Computed values

formula  space group  system  theory  remark  result  observed
Ta₃WMo₈  P1, #1  vanadium-for-Mo substitution (site 1 of 8), 1 of 16 replaced  r²SCAN  -  electronic density of states near the Fermi level (within about 0.4 eV) 0.474 states/eV per atom  -
SnGeS₂Se₂  Cm, #8  free-standing 2D crystal, N = 4 layers  rev-vdW-DF2  doubtful  EA 5.6 eV  -
BrCl  Cmcm, #63  neutral Cl-on-Br antisite (Cl_Br), Br-rich environment, 32 atoms per supercell  rev-vdW-DF2  -  formation energy 0.9 eV  -
Pd₄Ag₃  I4/mmm, #139  (001) surface plane, 14.0 Å slab  rev-vdW-DF2  -  electronic density of states near the Fermi level (within about 0.2 eV) 0.958 states/eV per atom  -
In₃Au₂Sb₂P₃  Cm, #8  -  TM  -  electronic density of states near the Fermi level (within about 0.4 eV) 0.474 states/eV per atom  -
Rb₂NaRhBr₆  P3̄m1, #164  -  GGA-PBEsol  -  elastic modulus C13 2.07 GPa; elastic modulus C33 16.54 GPa; elastic modulus C44 2.93 GPa; ν_VRH 0.254; polycrystalline longitudinal sound velocity 2.041 km s⁻¹; polycrystalline shear wave velocity 1.172 km s⁻¹  -
CdSn₄Se₅  I4/m, #87  (100) surface plane, 9.3 Å slab  r²SCAN  -  E_surf 0.3 J m-2  -
K₂Cu₃Ge₅O₁₄  P1̄, #2  In-for-Ge substitution (In_Ge) (site 3 of 3), 1 of 5 replaced  HSE  doubtful  theoretical largest spacing between adjacent energy levels near the Fermi level 1.217 eV  -
SnSSe  R3m, #160  -  r2SCANh  -  theoretical largest spacing between adjacent energy levels near the Fermi level 1.418 eV; theoretical ε(lowest unoccupied) − ε(highest occupied) 1.418 eV  SnSSe (alloy, P-3m1): band gap = 1.59 eV (nanostructure, diffuse reflectance)
Cd₄HgS₃Se₂  R3m, #160  (010) surface plane, 6.3 Å slab  GGA-PBEsol  -  VBM depth below vacuum 5.7 eV  -
IrPdPtAgO₆  R3, #146  -  DFT-LDA  -  electronic density of states near the Fermi level (within about 0.4 eV) 0.635 states/eV per atom  -
RhPtPdSn  Pmmm  neutral Pt-on-Sn antisite, 32-atom cell, from the pure elements  HSE  doubtful: it includes the strain energy of another functional's geometry  formation energy 2.7 eV  -
In₂Ga₂BAs₅  R3m, #160  (112̄0) surface plane, 6.0 Å slab  DFT-LDA  -  EA 4.5 eV  -
Ba₆Ni₅O₁₅  R32, #155  Au-for-Ni substitution (Au_Ni) (site 2 of 3), 1 of 5 replaced  HSE  -  theoretical ε(lowest unoccupied) − ε(highest occupied) 1.655 eV; total spin magnetic moment of the cell 3 μ_B; highest spin magnetic moment among all atomic sites 1.691 μ_B  -
Ni₈SnAs₂  P1̄, #2  (001) surface plane, 12.0 Å slab  HSE12s  doubtful: it includes the strain energy of another functional's geometry  E_surf 1.7 J m-2  -
Sr₂SnI₆  R3̄m, #166  neutral H at an interstitial site (Hᵢ), 36 atoms per supercell  r2SCAN+D3(BJ)  doubtful  highest spin magnetic moment among all atomic sites 0.475 μ_B  -
TlAsTe2  R3m  neutral As-on-Te antisite (site 1 of 2), 28-atom cell, from the pure elements  r2SCAN+SOC  doubtful: it includes the strain energy of another functional's geometry  formation energy 0.6 eV  -
ScZrSi  P6̄2m, #189  -  OFR2  -  electronic density of states near the Fermi level (within about 0.4 eV) 1.046 states/eV per atom  -
MgY₃Ir₂  P4/mmm, #123  -  r2SCAN+rVV10  -  ΔHf -0.6 eV per atom  -
LiAg₃Cl₄  I4̄2m, #121  (100) surface plane, 11.6 Å slab  HSE  -  nearest-neighbor distance averaged over all atoms 2.396 Å; extent of the slab's atomic coordinates along the surface normal 11.91 Å; minimum interatomic distance 2.259 Å  -
Hf₂Co₂Zn  Immm, #71  (010) surface plane, 10.3 Å slab  HSE12  -  theoretical bandgap energy 0.0 eV  -
Mn3Co  P63/mmc  (0001) surface, 7.8 Å film  DFT-LDA  doubtful: it includes the strain energy of another functional's geometry  E_surf 3.4 J m-2  -
InBi₂Se₄  Pbam, #55  -  GGA-PBEsol  -  theoretical bandgap energy 0.0 eV  -
AgZn₂GaS₂Se₂  Cm, #8  -  PBEsol+D3  -  theoretical bandgap energy 0.4 eV  -
IrCo₃Ni₂  P3m1, #156  (112̄0) surface plane, 5.1 Å slab  HSE  -  electronic density of states near the Fermi level (within about 0.2 eV) 0.296 states/eV per atom; spin polarization around the Fermi energy 1.20 %  -
Sb₂Se₂S  -  free-standing 2D crystal  GGA-PBEsol  -  mixing energy relative to isostructural Sb₂S₃ and Sb₂Se₃ sheets 3.52 meV atom⁻¹  -
AcZn₂VN₄  I4̄2m, #121  neutral N vacancy defect (Va_N), 32 atoms per supercell  r2SCAN0  -  theoretical ε(lowest unoccupied) − ε(highest occupied) 2.070 eV; total spin magnetic moment of the cell 1 μ_B; highest spin magnetic moment among all atomic sites 0.725 μ_B  -
ScAuGa  Pnma, #62  -  GGA-PBEsol  -  ΔHf -0.8 eV per atom  -
ordered Zr₀.₂₅Ti₀.₇₅Zn₂  P3m1, #156  neutral Zn vacancy defect (Vac_Zn) (site 1 of 4), 36 atoms per supercell  HSEsol  -  electronic density of states near the Fermi level (within about 0.4 eV) 0.366 states/eV per atom; spin polarization around the Fermi energy -5.78 %; total spin magnetic moment of the cell 17.84 μ_B; highest spin magnetic moment among all atomic sites 1.486 μ_B  -
Co₃NiSiGe  Pmn2₁, #31  -  HSE  -  magnetic moment per atom 0.6 μB/atom  -
Li₆UO₆  R3̄m, #166  -  r²SCAN  -  average volume per atom 11 Å³ per atom  volume = 11.35 Å³/atom (diffraction)
MgHfPtPd  F4̄3m, #216  (110) surface plane, 9.1 Å slab  r²SCAN  -  theoretical bandgap energy 0.0 eV  -